Computed values

* Hf₅Si₃ (P6₃/mcm): LAK volume 18.7 Å³/atom
* SbSO (I4/mmm): DFT-PBEsol volume 17.0 Å³/atom
* Pb₆CdTe₇ (I4/mmm): DFT (LDA) (remark: doubtful: it includes the strain energy of another functional's geometry) energy of formation -0.34 eV/atom
* ordered Zn₀.₃Hg₀.₁Cd₀.₆S₀.₂Te₀.₈ (P1): DFT-PBEsol volume 30.1 Å³/atom
* Au₂SnSb (P4/mmm), +0.8% [110] uniaxial strain: revTPSS volume 22.7 Å³/atom
* In₇P₃As₃Sb (Imm2), [100]–[001] shear strain: +2.25%: DFT-HSE06 calculated band gap 0.49 eV
* InAl₅P₂As₄ (P3m1), at a pressure of 1.5 GPa: MS1 mean electron mass 0.35 m_e
* LaBi (P4/mmm): DFT-PBEsol bulk modulus 57 GPa; vs observed: LaBi (rock salt (B1), Fm-3m): bulk modulus 52 GPa (powder, high-pressure synchrotron XRD)
* Sn₃Hg₃Se₂Te₄ (C2/m), C2/m configuration, 33% heteroatomic pairs: MS0 (remark: doubtful: it includes the strain energy of another functional's geometry) energy of formation -0.18 eV/atom
* Ta₂Al₃ (Cmcm): DFT-PBEsol volume 16.2 Å³/atom
* IrCu₄Al₅ (C2/m): DFT (LDA) volume 13.6 Å³/atom
* In3AlO6 (Cmc21), on the lattice of Lu3AlO6: M06-SX calculated band gap 2.06 eV
* C₅H₅BO₄ (P2₁/c), (001)-plane biaxial strain: +1.2%: DD-RSH-CAM calculated band gap 5.40 eV
* La₄Au₃Pb (Pmm2): DFT-r2SCAN calculated band gap 0.00 eV
* C₂N₂S (Pbca), (100)-plane biaxial strain: +2%: r²SCAN+D3(BJ)-ATM mean electron mass 1.70 m_e
* orthorhombic AgCNS, (001)-plane biaxial strain: +3%: DFT-PBEsol hole mass (harmonic mean over directions) 0.812 m_e, energy relative to the unstrained cell 1.983 meV/atom, mean in-plane stress, positive in tension 0.588 GPa
* FeNi (R3̄m): DFT-PBEsol density 8.855 g/cm³, mean distance to the nearest neighbour 2.469 Å, lattice constant a 2.469 Å, lattice constant c 12.21 Å, mean distance from the Ni site to its 12 nearest neighbours 2.477 Å; vs observed: FeNi (tetrataenite, P4/mmm): density 8.28 g/cm³
* Sr₂HfMoO₆ (Fm3̄m), with the lattice vectors of Ba₂HfMoO₆: DFT-PBEsol (remark: doubtful: the cells may be in different spin or electronic states, so their differences needn't come from the stated change) net moment 0.12 μB/atom
* FePdSe₄ (P2₁/c): PET-OMat-S (machine-learned potential) bulk modulus 96 GPa
* LiCuAlGaSe₄ (C2): DFT-PBEsol volume 22.1 Å³/atom
* CaAg₂Ge₂ (I4/mmm): DFT-PBEsol volume 19.9 Å³/atom; vs observed: volume 20.49 Å³/atom (diffraction)
* Zn3Al2S5Se (R3), +1% biaxial strain in the (0001) plane: DFT-r2SCAN median energy of the optical transitions 6.865 eV, energy relative to the unstrained cell 1.218 meV/atom, mean in-plane stress, positive in tension 0.989 GPa
* MnIrCoGe (F4̄3m): r²SCAN-L volume 13.2 Å³/atom
* Cu₃Al₂GaSe₆ (C2): r²SCAN+D3(BJ)-ATM energy of formation -0.56 eV/atom